We ran HSE06 hybrid DFT on Sr2SeCl2 (P-3m1) and found that its computed band gap is 4.52 eV.
When chalcopyrite ZnSiP2 is calculated with HSE06 hybrid DFT, the computed band gap is 1.96 eV. When ZnSiP2 (I-42d) is measured, the band gap is 2.1 eV (chalcopyrite).
When Ti4C3O (R-3m, #166) is calculated with r2SCAN meta-GGA, the computed band gap is 0.00 eV.
When antifluorite Mg2C is calculated with HSE06 hybrid DFT, the computed band gap is 1.40 eV.
We ran HSE06 hybrid DFT on the lithium lead chloride LiPbCl3 (R3c, #161) and found that its computed band gap is 5.04 eV.
When the bismuth oxide Bi2O3 (P-42_1c, #114) is calculated with r2SCAN meta-GGA, the computed band gap is 2.10 eV. As measured, it has a band gap of 2.58 eV (β, tetragonal).
We ran HSE06 hybrid DFT on fluorite-type BaF2 and found that its computed band gap is 8.77 eV. As measured, it has a band gap of 10.5 eV.
We ran HSE06 hybrid DFT on the neodymium ruthenium bromide NdRuBr (C2/m, #12) (remark: 4f levels left out) and found that its computed band gap is 0.00 eV.
We ran HSE06 hybrid DFT on chalcopyrite CuGaS2 (I-42d, #122) and found that its computed band gap is 2.14 eV. As measured, it has a band gap of 2.53 eV (with an exciton binding energy of 29 meV added, extrapolated to 0 K, by photoluminescence, on a single crystal).
We ran r2SCAN meta-GGA on Sm2Os2Al (Immm) (remark: 4f levels left out) and found that its computed band gap is 0.00 eV.
We ran r²SCAN+D4 on CH4O2N2 (P2_12_12_1, #19) and found that its computed band gap is 6.04 eV.
When ordered Mg0.5Hg0.5Te (R3m, #160) is calculated with r²SCAN+rVV10, the computed band gap is 0.63 eV.
When the Y-Ru compound Y2Ru (I4/mcm, #140) is calculated with r2SCAN meta-GGA, the computed band gap is 0.00 eV.
When AgCdGaTe3 (Cm) is calculated with G0W0 with spin-orbit coupling, the computed band gap is 0.72 eV.
We ran HSE06 hybrid DFT on orthorhombic CaGe2O5 and found that its computed band gap is 4.88 eV.
When the cesium barium aluminum fluoride CsBa2Al2F11 (I4/mmm, #139) is calculated with GW (G0W0@HSE06), the computed band gap is 12.32 eV.
We ran HSE06 hybrid DFT on the bismuth arsenide BiAs (R3m, #160) and found that its computed band gap is 0.00 eV.
We ran HSE06 hybrid DFT on NaP4N7 (C2/c, #15) and found that its computed band gap is 5.75 eV.
When the magnesium manganese titanium oxide MgMnTi2O6 (R-3, #148) is calculated with r²SCAN+U, the computed band gap is 2.67 eV.
When the ytterbium chromium oxide YbCrO3 (Pnma, #62) is calculated with HSE06 hybrid DFT, the computed band gap is 3.58 eV.
We ran HSE06 hybrid DFT on the scandium vanadium oxide Sc3VO6 (R-3, #148) and found that its computed band gap is 2.94 eV.
We ran G0W0 with spin-orbit coupling on PtC8S4F12 (P21/c) and found that its computed band gap is 2.81 eV.
We ran r²SCAN+U on the dysprosium cobalt oxide Dy3CoO6 (Cmc2_1, #36) (remark: 4f levels left out) and found that its computed band gap is 1.95 eV.
We ran r2SCAN meta-GGA on RbCO2F (P2_1/m, #11) and found that its computed band gap is 5.80 eV.
We ran r2SCAN meta-GGA on Ba5SiO4Cl6 (C2/c, #15) and found that its computed band gap is 5.36 eV.
We ran r2SCAN meta-GGA on the Zr-Ni compound Zr7Ni3 (P6_3mc, #186) and found that its computed band gap is 0.00 eV.
When the strontium iron oxide SrFe12O19 (P6_3/mmc, #194) is calculated with r²SCANh, the computed band gap is 2.16 eV. As measured, SrFe12O19 (P63/mmc) has a smallest direct gap of 1.7 eV.
We ran r2SCAN meta-GGA on the Fe-Ni compound Fe3Ni (P4/mmm, #123) and found that its computed band gap is 0.00 eV.
When rock-salt SnTe (Fm-3m) is calculated with DFT (PBEsol) (remark: without spin-orbit coupling), the computed band gap is 0.00 eV. As measured, it has a band gap of 0.18 eV (NaCl type, 300 K).
We ran r²SCAN+rVV10 on β-Si3N4 (P63/m) and found that its computed band gap is 4.96 eV. Experiment gives Si3N4 (amorphous) a band gap of 5.0 eV (298 K).
When Cu3SiO4 (I-42m) is calculated with HSE06 hybrid DFT, the computed band gap is 0.63 eV.
We ran r²SCAN+rVV10 on the silver zinc indium telluride AgZnInTe3 (Cm, #8) and found that its computed band gap is 0.55 eV.